First-principles data

## La3AlS6 (space group P3m1)
r²SCAN results
volume: 25 Å³/atom

## MgZnTe2 (space group P-4m2)
MACE-MPA-0 (machine-learned potential) results
formation energy per atom: -0.7 eV atom⁻¹

## Li4CaBi2 (space group R-3m)
GGA-PBEsol results
remark: without LO-TO splitting
ω_max(Γ): 380 cm⁻¹

## Cs2SiCl6 (space group Fm-3m)
r²SCAN results
remark: doubtful
directional harmonic mean hole mass ⟨1/m_h*⟩⁻¹: 2.340 m0

## In2Al2PSb3 (space group P-4m2)
HSE results
transverse elastic wave velocity in the polycrystal: 2.540 km s⁻¹
Θ_D (elastic): 271.6 K

## phi-AgIn2 (space group I4/mcm)
SevenNet-0 (machine-learned potential) results
volume: 24 Å³/atom
expt.: volume = 22.17 Å³/atom (diffraction)

## Ir2CuTa (space group Fm-3m)
HSE results
average DOS within approximately ±0.2 eV of the Fermi level: 0.106 states/eV per atom
G_Hill: 103.7 GPa
E_VRH: 277.8 GPa
elastic modulus C11: 348.1 GPa
elastic modulus C12: 256.7 GPa
elastic modulus C44: 177.9 GPa

## Ba3PbSbSe2Br (space group Immm)
HSE results
formation energy per atom: -1.6 eV atom⁻¹

## SrAuSn3 (space group I4mm)
r²SCAN results
formation energy per atom: -0.4 eV atom⁻¹

## Sr2NaLaIr (space group P4/mmm)
AM05 results
calculated E_g: 0.0 eV

## SrP2O6 (space group P-31m)
GGA-PBEsol results
lowest zone-center optical phonon frequency (negative if imaginary): 132.7 cm⁻¹
one-third of the trace of the high-frequency dielectric tensor: 3.188
n_avg (long-wavelength limit, mean over directions): 1.785
Δn (n_e − n_o): -0.061
expt.: SrP2O6 (amorphous): refractive index = 1.5614 (at 546 nm, metaphosphate glass)

## ScAlPAs (space group Cm)
GGA-PBEsol results
calculated E_g^dir: 1.480 eV

## CaRhCu4 (space group F-43m)
GGA-PBEsol results
direction-averaged Drude plasma frequency: 3.404 eV
direction-averaged ρλ: 16.26 10⁻¹⁶ Ω m²
Poisson's ratio (Hill): 0.317
polycrystalline longitudinal sound velocity: 5.014 km s⁻¹
transverse elastic wave velocity in the polycrystal: 2.598 km s⁻¹
Θ_D (elastic): 360.7 K

## In4AlAs3Sb2 (space group Cm)
GGA-PBEsol results
volume: 29 Å³/atom

## ZnAl6SiN8 (space group P-42m), same cell size and shape as ZnGa6SiN8
r²SCAN results
average distance from each atom to its closest neighbor: 1.871 Å
average Al-site bond length (4 nearest neighbors): 1.935 Å

## β-PbO (space group Pbcm)
r2SCAN+rVV10 results
volume: 19 Å³/atom
expt.: volume = 19.08 Å³/atom (diffraction)

## K3AlGa2Sb3H3 (space group Cm)
r2SCANh results
calculated E_g: 2.1 eV

## AgMgInSe3 (space group Cm)
GGA-PBEsol results
remark: without LO-TO splitting
ω_max(Γ): 289 cm⁻¹

## Sc2HfN (space group Immm), +2.4% biaxial strain in the (001) plane
HSE results
average DOS within approximately ±0.2 eV of the Fermi level: 0.471 states/eV per atom
mean Fermi speed: 3.919 10⁵ m/s
strain energy E_s: 19.38 meV/atom
half-trace of the in-plane stress tensor (compression negative): 6.769 GPa

## RuPSe (space group P2_1/c), same cell size and shape as RuAsSe
CAM-B3LYP results
calculated E_g: 3.4 eV

## ZnAlInO4 (space group Imma)
r²SCAN results
average distance between In and its 6 nearest neighbours: 2.137 Å

## SrRhGa6 (space group P4/mmm)
vdW-DF-cx results
remark: doubtful: it includes the strain energy of another functional's geometry
formation energy per atom: -0.5 eV atom⁻¹

## LaSn2 (space group P-3m1), same cell size and shape as SrSn2
r²SCAN results
remark: without LO-TO splitting
ω_max(Γ): 112 cm⁻¹

## RbAlPH (space group P6_3mc), ε_biax = +1.5% in the (0001) plane
HSE results
lowest zone-center optical phonon frequency (negative if imaginary): 60.87 cm⁻¹

## CdHgZnSe3 (space group Cm)
r²SCAN results
remark: without LO-TO splitting
ω_max(Γ): 209 cm⁻¹

## ZrTiNbN3 (space group Imm2)
GGA-PBEsol results
lowest zone-center optical phonon frequency (negative if imaginary): 119.2 cm⁻¹

## TiSnPt2Se8 (space group P2/m)
rVV10 results
remark: without LO-TO splitting
ω_max(Γ): 219 cm⁻¹

## BaSc2S2Se2 (space group Cccm)
GGA-PBEsol results
remark: without LO-TO splitting
ω_max(Γ): 378 cm⁻¹

## ZnCdAs4 (space group P2/m)
r²SCAN results
average DOS within approximately ±0.4 eV of the Fermi level: 0.378 states/eV per atom
highest zone-center phonon frequency of the computed cell: 197.8 cm⁻¹
formation energy referenced to the P-3m1 phases of CdAs2 and ZnAs2: 13.59 meV/atom

## Zr3TaC2N2 (space group R-3m), ε_biax = -3% in the (0001) plane
GGA-PBEsol results
lowest zone-center optical phonon frequency (negative if imaginary): 119.2 cm⁻¹

## InGaAlAs3 (space group C2221)
r²SCAN results
volume: 25 Å³/atom

## PrNiB2 (space group Amm2)
MACE-MPA-0 (machine-learned potential) results
remark: not the ground state; doubtful: it relaxed to a cell whose proportions differ from the given one's by over 8%
bulk modulus: 120 GPa